DFT results

rhombohedral Fe4F13 (R3, no. 146) by r2SCAN+U → shear modulus 27 GPa, tensile modulus 59 GPa
orthorhombic NbNiSi (Pnma, no. 62) by r²SCAN → shear modulus 104 GPa, tensile modulus 270 GPa
monoclinic B24C3O2 (Cm, no. 8) by r2SCAN+rVV10 → shear modulus 213 GPa, tensile modulus 495 GPa
trigonal BaPbSn (P-3m1, no. 164) by r2SCAN+rVV10 → shear modulus 20 GPa, tensile modulus 50 GPa
monoclinic Ca5Fe6O14 (Cm, no. 8) by r²SCAN → shear modulus 34 GPa, tensile modulus 89 GPa
hexagonal HfMn2Be3 (P6/mmm, no. 191) by r²SCAN → shear modulus 108 GPa, tensile modulus 247 GPa
monoclinic CaNiSi2O6 (C2/c, no. 15) by r2SCAN+U → shear modulus 70 GPa, tensile modulus 176 GPa
c-Zr3N4 (I-43d) by r²SCAN → shear modulus 110 GPa, tensile modulus 278 GPa; vs measured: Zr3N4 (Pnma): Young's modulus = 171.5 GPa (film, mean of five paired hardness and modulus readings)
monoclinic BaZr3O4N2 (C2/m, no. 12) by r²SCAN → shear modulus 44 GPa, tensile modulus 112 GPa
CoNi6Pd (Fm-3m) by r²SCAN → shear modulus 96 GPa, tensile modulus 247 GPa
monoclinic Fe3VSeS3 (Cc, no. 9) by r2SCAN+D4 → shear modulus 44 GPa, tensile modulus 113 GPa
LiFe3Pd4Al8 (R-3m) by r²SCAN → shear modulus 76 GPa, tensile modulus 191 GPa
monoclinic Mn5Hg (C2/m, no. 12) by r²SCAN → shear modulus 49 GPa, tensile modulus 122 GPa
CuInTc2O6 (R3) by r2SCAN+U → shear modulus 75 GPa, tensile modulus 199 GPa
monoclinic Cs2AgCu2Fe2TaSe8 (P2, no. 3) by r²SCAN → shear modulus 12 GPa, tensile modulus 30 GPa
Mg3MnO4 (R-3m) by r²SCAN → shear modulus 109 GPa, tensile modulus 268 GPa
tetragonal CoPd5Te (P4/mmm, no. 123) by r²SCAN → shear modulus 50 GPa, tensile modulus 134 GPa
tetragonal Ba2MoTcO6 (I4/mmm, no. 139) by r²SCAN → shear modulus 96 GPa, tensile modulus 245 GPa
hexagonal CoIr (P-6m2, no. 187) by r²SCAN → shear modulus 147 GPa, tensile modulus 376 GPa
orthorhombic CoPdGe (Pnma, no. 62) by GGA-PBEsol → shear modulus 57 GPa, tensile modulus 156 GPa
GaO (Pnma) by r2SCAN+rVV10 → shear modulus 64 GPa, tensile modulus 158 GPa
CuO (Cccm) by r²SCAN → shear modulus 32 GPa, tensile modulus 90 GPa; vs measured: CuO (C2/c): shear modulus = 47 GPa (polycrystal, measured elastic data extrapolated to full density), Young's modulus = 125 GPa (polycrystal, measured elastic data extrapolated to full density)
hexagonal V9Os3Ir2B22 (P-6m2, no. 187) by r²SCAN → shear modulus 211 GPa, tensile modulus 513 GPa
Ga2Sb2Se3 (R3m) by r2SCAN+D4 → shear modulus 19 GPa, tensile modulus 48 GPa